crystal  space group  system  functional  remark  result  expt.
Au$_{2}$Ti  I4/mmm, no. 139  -  SOGGA  -  magnetic moment 0.11 μB/atom  -
Cu$_{2}$CaAs$_{2}$  Cmme, no. 67  Co at the Cu position (CoCu) (5-fold site), 1 out of 12  HSE06  -  substitution energy 0.45 eV  -
rutile MgF2  P42/mnm  (110) surface, 13.1 Å film  AM05  -  E$_{surf}$ 0.67 J m-2  -
SnRh$_{6}$Sb  Fm-3m, no. 225  -  optB88-vdW  -  N(E) within ~0.4 eV of E$_{F}$ 0.983 states/eV per atom  -
Sr-åkermanite (MgSr$_{2}$Si$_{2}$O$_{7}$)  -  Ca at the Mg position (CaMg), 1 out of 4  HISS  -  computed largest gap near E$_{F}$ 7.151 eV; computed gap between the highest occupied and lowest unoccupied levels 7.151 eV  undoped MgSr2Si2O7 (P-421m): optical gap = 7.0 eV (roughly, between 10 K and room temperature, from the excitation spectra of Eu²⁺)
CdS(11-20) surface  R3m, no. 160  film 6.2 angstroms in thickness  GAM  doubtful: it includes the strain energy of another functional's geometry  E$_{surf}$ 0.40 J m-2  -
GaPd$_{2}$Ba(10-10) surface  P6$_{3}$/mmc, no. 194  film 11.4 angstroms in thickness  HISS  -  E$_{vac}$ − E$_{F}$ 3.05 eV  -
VTi$_{3}$C$_{2}$N$_{2}$  Cm, no. 8  -  MACE-MPA-0 (machine-learned potential)  -  polycrystalline shear modulus in the Voigt-Reuss-Hill approximation 185.0 GPa; E$_{Hill}$ 454.4 GPa; Poisson's ratio (Voigt–Reuss–Hill average) 0.228; longitudinal acoustic velocity (polycrystalline average) 9.898 km s⁻¹; isotropic aggregate V$_{S}$ 5.876 km s⁻¹; Debye temperature Θ$_{D}$ from the average sound velocity 913.1 K  -
PdIrGe$_{2}$(010) surface  Pmn2$_{1}$, no. 31  film 11.1 angstroms in thickness  PBEsol  -  E$_{surf}$ 2.06 J m-2  -
Al$_{2}$O$_{3}$(10-10) surface  P6$_{3}$/mmc, no. 194  film 7.8 angstroms in thickness  HSE06  -  average distance from each atom to its closest neighbor 1.816 Å; slab thickness between the outermost nuclei 6.819 Å; min. internuclear distance 1.691 Å  -
ordered Hf$_{0.25}$Ti$_{0.75}$Se$_{2}$  P-3m1, no. 164  -  LDA  doubtful: it includes the strain energy of another functional's geometry  formation energy -1.17 eV atom⁻¹  -
Au$_{2}$CuTe$_{4}$  C2/m, no. 12  -  PBEsol  -  unit-cell edge length a 12.85 Å; lattice parameter b 4.246 Å; unit-cell edge length c 7.374 Å  -